DFT results

aluminum oxide Al₂O₃ (space group No. 15), (001) surface, 11.6-Å-thick slab by r²SCAN → electron affinity 2.04 eV; vs measured: Al2O3 (amorphous): electron affinity 3 eV
Ni₅GeS₂ (space group No. 139) by LDA → calculated band gap 0.00 eV
ZrPd6In (space group P4/mmm), Sc substituting for Zr, 1 in 4 by PBEsol (remark: doubtful: the average over energy may be far from the value at the Fermi level itself, and can even change the other way) → density of states within about 0.4 eV of the Fermi level 0.544 states/eV per atom
Sr₂FeO₃F (space group No. 107), Fe-site Ru, 1/4 substitution by r²SCAN+rVV10 → net spin moment of the cell 4 μB, largest spin moment on one atom 3.795 μB
lithium tantalum oxide Li₃TaO₄ (space group No. 13), neutral Li vacancy (site 1 of 6), 48 atoms/cell by r²SCAN → mean outward shift of the defect site's first shell of neighbours 0.092 Å, largest shift of a host atom 0.200 Å
Ag₂SiTe₃ (space group No. 8) by PBEsol → volume 29.5 Å³ per atom
ordered Si₀.₅Ge₀.₅O₂ (space group No. 65), neutral O vacancy (next to 2 Ge and 1 Si), relative to the pure elements, supercell of 24 atoms by PBEsol → formation energy 4.80 eV
La₄Te₂SeS (space group No. 10), Se-site I, 1/4 substitution by r²SCAN (remark: doubtful: the average over energy may be far from the value at the Fermi level itself, and can even change the other way) → density of states within about 0.4 eV of the Fermi level 0.555 states/eV per atom
scandium chloride ScCl (space group No. 166) by r²SCAN+D3(BJ) → volume 23.2 Å³ per atom
CuInSn₂ intermetallic (space group No. 123) by HSEsol → density of states within about 0.2 eV of the Fermi level 0.372 states/eV per atom
MoNiCu intermetallic (space group No. 187), neutral Mo antisite on the Ni site, relative to the pure elements, supercell of 36 atoms by MACE-MPA-0 (machine-learned potential) → formation energy 1.10 eV
FeCd₆ intermetallic (space group No. 63) by MACE-MPA-0 (machine-learned potential) → shear modulus (Hill average) 14.32 GPa, Young's modulus (Hill average) 39.19 GPa, highest zone-centre vibration of the computed cell 180.5 cm⁻¹, Poisson's ratio (Hill average) 0.369, longitudinal speed of sound in a polycrystal 2.899 km/s, transverse speed of sound in a polycrystal 1.322 km/s
CaPdNiAl₅ intermetallic (space group No. 44), neutral Ca vacancy, relative to the pure elements, supercell of 32 atoms by PBEsol → formation energy 3.57 eV
beryllium thallium bromide BeTlBr₃ (space group No. 12), (001) surface, 5.4-Å-thick slab by HISS+SOC → ionization energy 7.68 eV
rhodium platinum silicide RhPtSi (space group No. 216), neutral Pt antisite on the Rh site, 48 atoms/cell by revTPSS → density of states within about 0.4 eV of the Fermi level 0.300 states/eV per atom
Ti2NbCo, (110) film, about 8 Å thick (on the ordered crystal's own axes), with Ir for the outermost Co by PBEsol → mean distance to the nearest neighbour 2.603 Å, height between the outermost atoms 6.584 Å, distance from a replaced site to the nearest atom of the rest of the film 2.517 Å
magnesium cadmium zinc telluride MgCdZn₃Te₅ (space group No. 8), (010) surface, 8.8-Å-thick slab by r²SCAN → surface energy 0.30 J/m²
chalcopyrite AgAlS2 (space group I-42d), Cd substituting for Ag, 1 in 8 by r²SCAN+SOC (remark: doubtful: it includes the strain energy of another functional's geometry) → substitution energy 1.08 eV
V₈CrW₃ intermetallic (space group No. 12) by HSE06 → formation energy 0.05 eV per atom
cadmium mercury zinc selenide CdHgZnSe₃ (space group No. 8), (010) surface, 8.4-Å-thick slab by SCAN+rVV10 → ionization energy 5.81 eV
cerium cobalt boride CeCo₃B₂ (space group No. 191), neutral Co antisite on the B site, relative to the pure elements, supercell of 36 atoms by N12 (remark: doubtful: it includes the strain energy of another functional's geometry) → formation energy 2.36 eV
CuTa2O6 (space group P-1) by SCAN0 → magnetic moment 0.11 μB per atom
Mg₂Pd₂Ga₃ intermetallic (space group No. 12), (001) surface, 18.6-Å-thick slab by MS-PBEl → density of states within about 0.2 eV of the Fermi level 0.325 states/eV per atom
Al₆As₅Sb (space group No. 115), Al-site Sn (site 3 of 3), 1/12 substitution by MS-PBEl (remark: doubtful: it includes the strain energy of another functional's geometry) → substitution energy 1.62 eV
strontium calcium iron oxide Sr₃CaFe₄O₁₂ (space group No. 123), Fe-site Cu, 1/8 substitution by r²SCAN (remark: doubtful) → substitution energy 2.95 eV
ScBi₂S₄Cl (space group No. 12) by WC → calculated widest gap near the Fermi level 1.490 eV, calculated gap between filled and empty levels 1.490 eV
TiAl3-type Pd₃In (space group No. 139), Pd-site W (site 2 of 2), 1/24 substitution by HSE06 (remark: doubtful: it includes the strain energy of another functional's geometry) → substitution energy 2.67 eV
SrLa₂Cu₆ intermetallic (space group No. 191) by PET-OMAD-S (machine-learned potential) (remark: doubtful: it relaxed to a cell whose proportions differ from the given one's by over 8%) → shear modulus (Hill average) 17.81 GPa, Young's modulus (Hill average) 48.61 GPa, elastic constant C11 104.3 GPa, elastic constant C12 65.38 GPa, elastic constant C13 46.67 GPa, elastic constant C33 56.88 GPa
SrO2 (space group I4/mmm) by PBEsol → volume 13.6 Å³ per atom; vs measured: volume 13.76 Å³/atom (diffraction)
CrPt2Al (space group P4/mmm) by r²SCAN → density of states within about 0.4 eV of the Fermi level 0.462 states/eV per atom, spin polarisation near the Fermi level 38.67 %, shear modulus (Hill average) 84.14 GPa, Young's modulus (Hill average) 220.7 GPa, elastic constant C11 281.9 GPa, elastic constant C12 129.4 GPa
CaLaAuZn intermetallic (space group No. 216), (110) surface, 5.2-Å-thick slab by HISS+SOC → calculated band gap 0.00 eV
rubidium manganese fluoride Rb₂MnF₅ (space group No. 123), Mn-site Pb, 1/4 substitution by BEEF-vdW → net spin moment of the cell 3 μB, largest spin moment on one atom 3.607 μB